Calculated properties

Task: estimate the HSE result for monoclinic Ba$_{2}$Li$_{2}$S$_{5}$Th (C2/m, No. 12).
Answer: unit-cell edge length a 13.73 Å, b-axis length 4.214 Å, lattice parameter c 9.768 Å, calculated density 4.518 g cm⁻³, mean distance to the closest neighbouring atom 2.596 Å and angle β between the conventional lattice vectors a and c 117.7 deg

Task: estimate the WC result for Cd substituting for Mg in CaMgSn (Pnma) (25% Cd).
Answer: mean density of states in a window of roughly ±0.4 eV centred on E$_{F}$ 0.215 states/eV per atom

Q: What does GGA-PBEsol give for a neutral vacancy on the Y sublattice in cubic In$_{3}$N$_{4}$Y (Pm$\bar{3}$m, No. 221) (relative to the pure elements, supercell of 32 atoms)?
A: The defect formation enthalpy ΔH$_{f}$ is 9.61 eV.

Task: estimate the HSE result for the (10$\bar{1}$0) facet of hexagonal Al$_{3}$Pd$_{2}$Sc$_{3}$Si (P$\bar{6}$2m, No. 189) (12.2 Å thick film).
Answer: mean density of states in a window of roughly ±0.2 eV centred on E$_{F}$ 0.314 states/eV per atom

Task: estimate the r²SCAN result for an Y substitutional on Sc in tetragonal MnS$_{4}$Sc$_{2}$ (I4$_{1}$/amd, No. 141) (1 out of 8) (remark: not the ground state).
Answer: calculated widest DOS gap near the Fermi level E$_{F}$ 1.134 eV and calculated E$_{LUMO}$ − E$_{HOMO}$ 1.134 eV

Task: estimate the DD-RSH-CAM result for rocksaline MgMoN$_{2}$.
Answer: calculated widest DOS gap near the Fermi level E$_{F}$ 1.272 eV and calculated E$_{LUMO}$ − E$_{HOMO}$ 1.272 eV

Task: estimate the HSE result for the (10$\bar{1}$0) facet of trigonal Cd$_{5}$Te$_{6}$Zn (P31m, No. 157) (13.6 Å thick film).
Answer: surface energy 0.20 J m⁻²

Q: What does DFT-LDA give for the (110) facet of monoclinic In$_{5}$Sn$_{6}$ (C2/m, No. 12) (10.8 Å thick film) (remark: doubtful: it includes the strain energy of another functional's geometry)?
A: The surface energy is 0.50 J m⁻².

Q: What does mBEEF give for C substituting for O (4-fold site) in fergusonite YNbO4 (C2/c) (1 in 16)?
A: The M$_{tot}$ per cell is 2 Bohr magnetons and the maximum local spin moment is 0.737 Bohr magnetons.

Task: estimate the rSCAN result for a C substitutional on O (4-fold site) in post-perovskite magnesium metagermanate (1 out of 30).
Answer: M$_{tot}$ per cell 2 Bohr magnetons and maximum local spin moment 0.838 Bohr magnetons

Q: What does optB86b-vdW+U give for neutral interstitial Li in monoclinic aluminium orthovanadate (AlVO$_{4}$) (P2/c, No. 13) (24-atom supercell)?
A: The M$_{tot}$ per cell is 1 Bohr magnetons and the maximum local spin moment is 0.966 Bohr magnetons.

Q: What does r²SCAN give for the (10-10) surface of SrMg2Ag2Sn2 (R-3m) (6.8 Å film)?
A: The mean density of states in a window of roughly ±0.2 eV centred on E$_{F}$ is 0.464 states/eV per atom.

Q: What does HSE give for rhombohedral AgAu$_{2}$Nb (R3m, No. 160)?
A: The mean density of states in a window of roughly ±0.2 eV centred on E$_{F}$ is 0.421 states/eV per atom and the ⟨v$_{F}$⟩ is 7.059 10⁵ m/s.

Q: What does r²SCAN give for a neutral Ni antisite on the Cr site in tetragonal CrNi$_{2}$ (I4/mmm, No. 139) (27-atom supercell)?
A: The mean density of states in a window of roughly ±0.4 eV centred on E$_{F}$ is 1.170 states/eV per atom.

Task: estimate the GGA-PBEsol result for monoclinic Cu$_{2}$Pd$_{3}$Sb (P2/m, No. 10).
Answer: volume per atom 14.5 Å³/atom

Task: estimate the MGGAC result for the (10$\bar{1}$1) facet of rhombohedral sodium manganese trichloride (NaMnCl$_{3}$) (R$\bar{3}$, No. 148) (10.8 Å thick film).
Answer: maximum local spin moment 4.599 Bohr magnetons

Q: What does HISS give for a Ga substitutional on Zn in tetragonal zinc aluminum telluride (ZnAl$_{2}$Te$_{4}$) (P$\bar{4}$2m, No. 111) (1 out of 4)?
A: The calculated widest DOS gap near the Fermi level E$_{F}$ is 1.607 eV and the calculated E$_{LUMO}$ − E$_{HOMO}$ is 0.000 eV.

Task: estimate the HSE result for PtSn4-type IrSn$_{4}$.
Answer: calculated electronic band gap 0.00 eV
In the lab, IrSn4 (I41/acd) shows a band gap of 0 eV (a metal, no gap).

Q: What does SevenNet-l3i5 (machine-learned potential) give for Ta6FeAlGa (P-6)?
A: The volume per atom is 17.1 Å³/atom.

Task: estimate the HSE result for Ge substituting for Ga (next to 1 As and 3 Sb) in In5Ga2As3Sb4 (Cm) (1 in 6) (remark: doubtful: it includes the strain energy of another functional's geometry).
Answer: ΔE$_{sub}$ 1.17 eV

Task: estimate the r²SCAN result for the (110) facet of orthorhombic gallium orthovanadate (GaVO$_{4}$) (Cmcm, No. 63) (9.2 Å thick film).
Answer: electron affinity 3.77 eV

Task: estimate the SevenNet-0 (machine-learned potential) result for tetragonal Ag$_{2}$BaBi$_{2}$ (P4/nmm, No. 129) (remark: without LO-TO splitting).
Answer: highest Γ-point phonon frequency 127 1/cm

Task: estimate the PBEsol+DMFT result for a Nb substitutional on Ca in triclinic CaGe$_{2}$O$_{5}$ (16.7% Nb substitution).
Answer: long-time d-shell moment in the paramagnet (maximum over sites) 1.884 Bohr magnetons and maximum instantaneous local moment of a d shell 2.092 Bohr magnetons

Task: estimate the GGA-PBEsol result for a neutral vacancy on the Pd sublattice in orthorhombic PdSi$_{2}$Zr$_{2}$ (Immm, No. 71) (relative to the pure elements, supercell of 35 atoms).
Answer: defect formation enthalpy ΔH$_{f}$ 2.76 eV